Calculated properties

With r2SCAN meta-GGA, we obtain for CuF$_{4}$Na$_{2}$ (space group No. 14) a cell parameter a of 3.260 Å, a b of 9.168 Å, a lattice parameter c of 5.580 Å, a density of 3.698 g cm⁻³, an avg. NN distance r$_{NN}$ of 2.015 Å and a β (conventional cell) of 92.26 degrees. Experiment gives it a = 3.267 Å (single crystal, single-crystal X-ray diffraction, on the paper's own axes).

With r2SCAN meta-GGA, we obtain for In$_{3}$Ni$_{2}$ (space group No. 164) a cell parameter a of 4.383 Å, a lattice parameter c of 5.302 Å, a density of 8.692 g cm⁻³ and an avg. NN distance r$_{NN}$ of 2.627 Å. Measurements on it find a = 4.387, c = 5.295 Å (δ', D5_13).

With HSE06 hybrid DFT, we obtain for Ag$_{2}$AlF$_{6}$Na (space group No. 225) (under 1.5 GPa) a cell parameter a of 7.942 Å, a density of 5.034 g cm⁻³, an avg. NN distance r$_{NN}$ of 2.040 Å, a d$_{min}$(F–first shell) of 1.800 Å, a d$_{max}$ from F to its first coordination shell of 1.800 Å and a relative volume change of -2.170 %.

Calculations on Hg$_{2}$P$_{2}$Ra (space group No. 164) with r2SCAN meta-GGA yield a cell parameter a of 4.469 Å, a lattice parameter c of 7.806 Å, a density of 8.475 g cm⁻³ and an avg. NN distance r$_{NN}$ of 2.790 Å.

With r2SCAN meta-GGA, we obtain for CuPt$_{5}$ (space group No. 65) a cell parameter a of 3.884 Å, a b of 11.73 Å, a lattice parameter c of 3.886 Å, a density of 19.49 g cm⁻³, an avg. NN distance r$_{NN}$ of 2.719 Å and a shortest interatomic distance involving Pt of 2.704 Å.

With rev-vdW-DF2, we obtain for S$_{4}$Ta$_{2}$Te$_{2}$W (space group No. 156) a cell parameter a of 3.373 Å, a lattice parameter c of 19.86 Å, a density of 7.885 g cm⁻³ and an avg. NN distance r$_{NN}$ of 2.566 Å.

With r2SCAN+D3(BJ), we obtain for C8H18N2O4 (space group C2/m) (at 1 GPa) a cell parameter a of 13.30 Å, a b of 6.562 Å, a lattice parameter c of 5.653 Å, a density of 1.422 g cm⁻³, an avg. NN distance r$_{NN}$ of 1.117 Å and a d$_{min}$(H–first shell) of 1.061 Å. Experiment gives C8H18N2O4 (C2/m) a = 13.17, b = 7.182, c = 5.798 Å (single crystal, 298 K, single-crystal X-ray diffraction, on the paper's own axes).

With r2SCAN meta-GGA, we obtain for Co$_{2}$Fe$_{5}$Ni (space group No. 139) ((001) in-plane biaxial strain of +1%) a cell parameter a of 5.740 Å, a lattice parameter c of 5.629 Å, a density of 8.161 g cm⁻³, an avg. NN distance r$_{NN}$ of 2.470 Å, a d$_{min}$(Ni–first shell) of 2.470 Å and a d$_{max}$ from Ni to its first coordination shell of 2.470 Å.

Calculations on S$_{5}$Se$_{2}$Sn$_{7}$ (space group No. 166) (under 4 GPa) with r2SCAN meta-GGA yield a cell parameter a of 4.067 Å, a lattice parameter c of 69.60 Å, a density of 5.743 g cm⁻³, an avg. NN distance r$_{NN}$ of 2.868 Å and a ⟨d$_{NN}$⟩ (Sn site, 6-fold coordination) of 2.874 Å.

Calculations on CH2ClI (space group Pna21) with HSE06+D3 yield a cell parameter a of 8.385 Å, a b of 4.729 Å, a lattice parameter c of 21.39 Å, a density of 2.763 g cm⁻³ and an avg. NN distance r$_{NN}$ of 1.429 Å. As measured, it has a = 7.967, b = 4.87, c = 21.351 Å (180 K, diffraction, on the paper's own axes).

Calculations on AgCuMg$_{3}$Y$_{3}$Zn (space group No. 174) with r2SCAN meta-GGA yield a cell parameter a of 7.498 Å, a lattice parameter c of 4.159 Å, a density of 4.727 g cm⁻³ and an avg. NN distance r$_{NN}$ of 2.887 Å.

Calculations on Co$_{5}$Fe$_{2}$ (space group No. 71) with DFT (PBEsol) yield a cell parameter a of 2.471 Å, a b of 3.479 Å, a lattice parameter c of 17.34 Å, a density of 9.053 g cm⁻³ and an avg. NN distance r$_{NN}$ of 2.453 Å.

With HSE06+D3, we obtain for S$_{6}$SnTiZr (space group No. 146) ((0001) in-plane biaxial strain of +2%) a cell parameter a of 6.322 Å, a lattice parameter c of 17.82 Å, a density of 3.635 g cm⁻³, an avg. NN distance r$_{NN}$ of 2.478 Å, a d$_{min}$(Ti–first shell) of 2.451 Å and a d$_{max}$ from Ti to its first coordination shell of 2.452 Å.

Calculations on CuNiRh$_{4}$ (space group No. 156) (uniaxial strain ε = -0.8% along [0001]) with DFT (PBEsol) yield a cell parameter a of 2.657 Å, a lattice parameter c of 12.58 Å, a density of 11.53 g cm⁻³, an avg. NN distance r$_{NN}$ of 2.577 Å, a d$_{min}$(Ni–first shell) of 2.529 Å and a d$_{max}$ from Ni to its first coordination shell of 2.657 Å.

With r2SCAN meta-GGA, we obtain for ordered Sn$_{0.5}$Si$_{0.5}$N (space group No. 46) (under 10 GPa) a cell parameter a of 5.381 Å, a b of 7.329 Å, a lattice parameter c of 4.815 Å, a density of 6.114 g cm⁻³, an avg. NN distance r$_{NN}$ of 1.854 Å and a d$_{min}$(N–first shell) of 1.704 Å.

With DFT (PBEsol), we obtain for UIr (space group P21/c) (+3% uniaxial strain along [010]) a cell parameter a of 5.532 Å, a b of 10.55 Å, a lattice parameter c of 5.478 Å, a density of 18.10 g cm⁻³, an avg. NN distance r$_{NN}$ of 2.751 Å and a d$_{min}$(U–first shell) of 2.741 Å. In the lab, UIr (P21/c) shows b = 10.59 Å (on the paper's own axes).

Calculations on CdF$_{4}$H$_{2}$ (space group No. 12) (under 2.5 GPa) with DFT (PBEsol) yield a cell parameter a of 9.630 Å, a b of 3.863 Å, a lattice parameter c of 3.850 Å, a density of 4.527 g cm⁻³, an avg. NN distance r$_{NN}$ of 1.303 Å and a d$_{min}$(Cd–first shell) of 2.285 Å.

With DFT (PBEsol), we obtain for CsTe$_{5}$TiU (space group No. 51) ((001) in-plane biaxial strain of +2.4%) a cell parameter a of 6.212 Å, a b of 8.556 Å, a lattice parameter c of 9.969 Å, a density of 6.623 g cm⁻³, an avg. NN distance r$_{NN}$ of 3.029 Å and a d$_{min}$(Ti–first shell) of 2.772 Å. In the lab, CsTe5TiU (Pmma) shows a = 6.13, b = 8.24, c = 10.363 Å (single crystal, 113 K, single-crystal X-ray diffraction, on the paper's own axes).

Calculations on F$_{6}$NO$_{2}$Pt (space group No. 65) (under 4 GPa) with r2SCAN+D3(BJ) yield a cell parameter a of 6.218 Å, a b of 6.701 Å, a lattice parameter c of 5.408 Å, a density of 5.233 g cm⁻³, an avg. NN distance r$_{NN}$ of 1.666 Å and a d$_{min}$(O–first shell) of 1.130 Å.

With r2SCAN meta-GGA, we obtain for Al$_{3}$Hf$_{4}$Ti (space group No. 69) ((001) in-plane biaxial strain of +4.5%) a cell parameter a of 6.433 Å, a b of 8.286 Å, a lattice parameter c of 11.86 Å, a density of 8.854 g cm⁻³, an avg. NN distance r$_{NN}$ of 2.943 Å and a d$_{min}$(Ti–first shell) of 2.933 Å.

Calculations on ordered SnS$_{1.2}$Te$_{0.8}$ (space group No. 156) ((0001) in-plane biaxial strain of -0.8%) with r2SCAN+D3(BJ) yield a cell parameter a of 3.800 Å, a lattice parameter c of 31.61 Å, a density of 5.447 g cm⁻³, an avg. NN distance r$_{NN}$ of 2.688 Å, a d$_{min}$(Te–first shell) of 2.880 Å and a d$_{max}$ from Te to its first coordination shell of 2.891 Å.

With r2SCAN meta-GGA, we obtain for NiAs-type PtSn (space group P63/mmc) (+2.25% biaxial strain in the (11-20) plane) a cell parameter a of 4.184 Å, a lattice parameter c of 5.605 Å, a density of 12.58 g cm⁻³, an avg. NN distance r$_{NN}$ of 2.766 Å, a d$_{min}$(Sn–first shell) of 2.766 Å and a d$_{max}$ from Sn to its first coordination shell of 2.772 Å. Experimentally, unstrained PtSn (niggliite, P63/mmc) has a = 4.111, c = 5.446 Å. Experimentally, unstrained PtSn (niggliite, nickeline group, P63/mmc) has a density of 13.18 g/cm³.

With r2SCAN meta-GGA, we obtain for CuAl2-type iron digermanide (uniaxial strain ε = -1.5% along [001]) a cell parameter a of 5.934 Å, a lattice parameter c of 4.835 Å, a density of 7.845 g cm⁻³, an avg. NN distance r$_{NN}$ of 2.506 Å, a d$_{min}$(Fe–first shell) of 2.418 Å and a d$_{max}$ from Fe to its first coordination shell of 2.550 Å. When unstrained FeGe2 (Fe2B type, I4/mcm) is measured, a = 5.899, c = 4.991 Å. When unstrained FeGe2 (tetragonal, I4/mcm) is measured, the density is 7.7 g/cm³.

With r2SCAN meta-GGA, we obtain for Sc4GeTe3 (space group Pm-3m) a cell parameter a of 5.801 Å, a density of 5.404 g cm⁻³, an avg. NN distance r$_{NN}$ of 2.900 Å, a d$_{min}$(Ge–first shell) of 2.900 Å and a d$_{max}$ from Ge to its first coordination shell of 2.900 Å.